Simulation summary

r²SCAN gives InGa2N2As (Imm2) (+1.5% biaxial strain in the (001) plane, other dimensions held) (remark: without LO-TO splitting) an ω_max(Γ) of 520 cm-1. GGA-PBEsol gives Pt₂CuAl (I4/mmm, tetragonal) (remark: without LO-TO splitting) an ω_max(Γ) of 289 cm-1. GGA-PBEsol predicts that FePd7 (Fm-3m) (remark: without LO-TO splitting) has an ω_max(Γ) of 247 cm-1. GGA-PBEsol predicts that ScAuTe₂ (R3m, rhombohedral) (remark: without LO-TO splitting) has an ω_max(Γ) of 241 cm-1. MACE-MPA-0 (machine-learned potential) gives TaMo₈ (I4/mmm, tetragonal) (remark: without LO-TO splitting) an ω_max(Γ) of 258 cm-1. r²SCAN gives Ag₂HgGeTe₄ (I-42m, tetragonal) (+1.5% (100) biaxial strain, out-of-plane dimension fixed) (remark: without LO-TO splitting) an ω_max(Γ) of 211 cm-1. GGA-PBEsol gives In₂GaPAs₂ (P3m1, trigonal) (remark: without LO-TO splitting) an ω_max(Γ) of 315 cm-1. SevenNet-l3i5 (machine-learned potential) gives ZrGa₂Al (I-4m2, tetragonal) (remark: without LO-TO splitting) an ω_max(Γ) of 264 cm-1. GGA-PBEsol gives Na₂LiTlI₄ (Cmmm, orthorhombic) (-0.5% biaxial strain parallel to (010)) (remark: without LO-TO splitting) an ω_max(Γ) of 207 cm-1. BEEF-vdW gives AgIn₂ (Fm-3m, cubic) (remark: without LO-TO splitting) an ω_max(Γ) of 110 cm-1. rev-vdW-DF2 predicts that Mg₂In (I4/mmm, tetragonal) (remark: without LO-TO splitting) has an ω_max(Γ) of 210 cm-1. As measured, PdSe2 (orthorhombic puckered pentagonal layered, Pbca) has a highest zone-centre phonon of 271.5 cm⁻¹ (300 K, Raman). vdW-DF3-opt2 gives PdSe₂ (P2₁/c, monoclinic) (remark: without LO-TO splitting) an ω_max(Γ) of 242 cm-1. PET-MAD-S 1.6 (machine-learned potential) predicts that NbVAl₂ (I4/mmm, tetragonal) (remark: without LO-TO splitting) has an ω_max(Γ) of 353 cm-1. GGA-PBEsol gives CaPtP (I4₁md, tetragonal) (remark: without LO-TO splitting) an ω_max(Γ) of 374 cm-1. r²SCAN+D3(BJ) predicts that SeOF₂ (Pca2₁, orthorhombic) (P = 4 GPa) (remark: without LO-TO splitting) has an ω_max(Γ) of 937 cm-1. MACE-MPA-0 (machine-learned potential) gives MgGeAs2 (I-42d) (at 1.5 GPa) (remark: without LO-TO splitting) an ω_max(Γ) of 296 cm-1. rVV10 gives SnCdTe₂ (P3m1, trigonal) (remark: without LO-TO splitting) an ω_max(Γ) of 161 cm-1. GGA-PBEsol gives Mg₄IrCuSn₂ (P-6m2, hexagonal) (remark: without LO-TO splitting) an ω_max(Γ) of 295 cm-1. r²SCAN gives Mg4STe3 (Cm) (+2% biaxial strain in the (001) plane, other dimensions held) (remark: without LO-TO splitting) an ω_max(Γ) of 304 cm-1. PBE0-1/3 gives LiThNSe (R-3m, rhombohedral) (remark: without LO-TO splitting) an ω_max(Γ) of 588 cm-1. r²SCAN predicts that Al₂WO₆ (P-31m, trigonal) (P = 2.5 GPa) (remark: without LO-TO splitting) has an ω_max(Γ) of 890 cm-1. GGA-PBEsol gives Lu₄Se₃O₄ (Amm2, orthorhombic) (remark: without LO-TO splitting) an ω_max(Γ) of 532 cm-1. PET-MAD-S 1.6 (machine-learned potential) gives CuAuAg₄ (C2/m, monoclinic) (remark: without LO-TO splitting) an ω_max(Γ) of 177 cm-1. GGA-PBEsol predicts that Ca₂MgSbBi (Cmc2₁, orthorhombic) (remark: without LO-TO splitting) has an ω_max(Γ) of 257 cm-1. WC gives Li₄Cl₃Br (Pm-3m, cubic) (remark: without LO-TO splitting) an ω_max(Γ) of 318 cm-1. GFN1-xTB (tight binding) predicts that In₆P₃As₂Sb (P-4m2, tetragonal) (remark: without LO-TO splitting) has an ω_max(Γ) of 338 cm-1. GGA-PBEsol predicts that HgZn₂S₃ (P6₃mc, hexagonal) (remark: without LO-TO splitting) has an ω_max(Γ) of 337 cm-1. PET-OMat-S (machine-learned potential) gives Ru₂AlSi (Fm-3m, cubic) (under uniaxial strain of +1% in the [110] direction, other dimensions fixed) (remark: without LO-TO splitting) an ω_max(Γ) of 339 cm-1. r²SCAN predicts that FrAu₂CuSe₂ (C2/m, monoclinic) (-1% axial strain in the [010] direction) (remark: without LO-TO splitting) has an ω_max(Γ) of 300 cm-1. r²SCAN gives LaCoNiP2 (I-4m2) (+1% biaxial strain in the (001) plane) (remark: without LO-TO splitting) an ω_max(Γ) of 351 cm-1. r²SCAN+D3(BJ) predicts that RhAlBr6 (C2) (on the lattice of RhAlCl6) (remark: without LO-TO splitting) has an ω_max(Γ) of 353 cm-1. PET-OMat-S (machine-learned potential) gives Cs₅CuO₂Te (P4/mmm, tetragonal) (remark: without LO-TO splitting) an ω_max(Γ) of 579 cm-1.